Simulation summary

Mg2Sn2SbPAs2 (P1), 1 + 1 superlattice by DFT-PBEsol → electron effective mass 0.06 m_e
rhombohedral AlNiCoTa (No. 166), superlattice with a 2 + 2 repeat by DFT (r2SCAN) → longitudinal speed of sound in a polycrystal 5.450 km/s, transverse speed of sound in a polycrystal 2.711 km/s, elastic Debye temperature 384.2 K
monoclinic Bi2Fe2Sr2N (No. 12) by PET-OMat-S (machine-learned potential) (remark: not the ground state) → shear modulus (Hill average) 19.12 GPa, Young's modulus (Hill average) 50.35 GPa, highest zone-centre vibration of the computed cell 878.0 cm⁻¹, Poisson's ratio (Hill average) 0.317, longitudinal speed of sound in a polycrystal 3.116 km/s, transverse speed of sound in a polycrystal 1.614 km/s
orthorhombic Pd2Ni2Si (No. 65), superlattice with a 3 + 3 repeat by DFT-PBEsol → volume 13.2 Å³/atom
orthorhombic Ga2InAsPSb (No. 25), superlattice with a 1 + 1 repeat by DFT (r2SCAN) → volume 25.5 Å³/atom
orthorhombic W3Nb (No. 71) by DFT (r2SCAN) → density of states within about 0.4 eV of the Fermi level 0.392 states/eV per atom
Ti2Pt (I4/mmm) by hybrid DFT (HSE06) → calculated band gap 0.00 eV
Bi2Pb2S5, atomically thin sheet by hybrid DFT (HSE06) → ionization potential 6.56 eV
ReMoS2SeTe (P3m1), 1 + 1 superlattice by rev-vdW-DF2 → volume 19.8 Å³/atom
WFeCo4 (F-43m) by DFT-PBEsol → magnetic moment 0.84 μB/atom
monoclinic Cd2C3 (No. 12) by DFT (r2SCAN) → onset of strong absorption (10 per μm) 2.720 eV, reflectance at 589 nm 24.44 %, refractive index at 589 nm 2.941, extinction coefficient at 589 nm 0.197, refractive index at 193 nm 1.728, extinction coefficient at 193 nm 1.173
orthorhombic Pb2AgCuNi4 (No. 25), superlattice with a 1 + 1 repeat by DFT (r2SCAN) → density of states within about 0.4 eV of the Fermi level 0.609 states/eV per atom
alpha-AgGaO2 (R-3m) by DFT-PBEsol → electron effective mass 0.33 m_e
monoclinic ordered AgIn0.5Ga0.5O2 (No. 13), superlattice with a 2 + 2 repeat by DFT (r2SCAN) → volume 13.4 Å³/atom
Hg2OTe (I-42d) by DFT-PBEsol → reflectance at 589 nm 39.63 %, refractive index at 589 nm 2.871, extinction coefficient at 589 nm 2.009, refractive index at 193 nm 1.542, extinction coefficient at 193 nm 1.797
VAu2 (C2/m) by DFT (r2SCAN) → calculated band gap 0.00 eV
trigonal LuYH2ClI3 (No. 156), superlattice with a 2 + 2 repeat by rVV10 → electron effective mass 1.13 m_e
orthorhombic Ir5Mn (No. 65) by PBEsol+DMFT → largest lasting moment of a d shell in the paramagnet 1.661 μB, largest instantaneous moment of a d shell 2.588 μB, mass enhancement of the quasiparticles 1.942
tetragonal U2SOTe2 (No. 115), superlattice with a 1 + 1 repeat by SevenNet-l3i5 (machine-learned potential) → volume 22.2 Å³/atom
tetragonal CuKC2 (No. 131) by MS-PBEl → volume 24.5 Å³/atom [experiment: volume 22.92 Å³/atom (diffraction)]
rhombohedral Ti3Hf3Te4Se2 (No. 155), superlattice with a 2 + 2 repeat by DFT (r2SCAN) → density 8.861 g/cm³, mean distance to the nearest neighbour 2.755 Å, lattice constant a 6.310 Å, lattice constant c 43.94 Å, mean distance from Hf to its 6 nearest neighbours 2.833 Å, mean distance from Ti to its 6 nearest neighbours 2.748 Å
LaFI2, atomically thin sheet, parallel bilayer, I-on-La stacking by HSE06+D3 → calculated band gap 3.80 eV
rhombohedral InSc3Se6 (No. 146) by hybrid DFT (HSE06) → volume 24.6 Å³/atom
triclinic ordered IrSnSe0.5S0.5 (No. 2), superlattice with a 4 + 4 repeat by DFT (LDA) → calculated band gap 0.59 eV
tetragonal ordered BaMo0.5W0.5O4 (No. 82), superlattice with a 1 + 1 repeat by BLYP+U (remark: doubtful) → hole mass (harmonic mean over directions) 3.416 m_e
rhombohedral ordered Mo1.5W1.5Ge (No. 155), superlattice with a 1 + 1 repeat by PET-MAD-S 1.6 (machine-learned potential) → bulk modulus 221 GPa
tetragonal SnPdCu (No. 139) by DFT (r2SCAN) → density of states within about 0.4 eV of the Fermi level 0.364 states/eV per atom
TiCd (P4/nmm) by DFT-PBEsol → volume 18.2 Å³/atom [experiment: volume 18.88 Å³/atom (diffraction)]
Nb3Te (Pm-3n) by WC → density of states within about 0.4 eV of the Fermi level 0.535 states/eV per atom
rhombohedral GeHfO3 (No. 160) by hybrid DFT (HSE06) → calculated band gap 4.76 eV
orthorhombic CrNb5 (No. 65) by MACE-MPA-0 (machine-learned potential) → elastic Debye temperature 245.4 K
Cu2Al3 (P-3m1) by HISS → density of states within about 0.4 eV of the Fermi level 0.196 states/eV per atom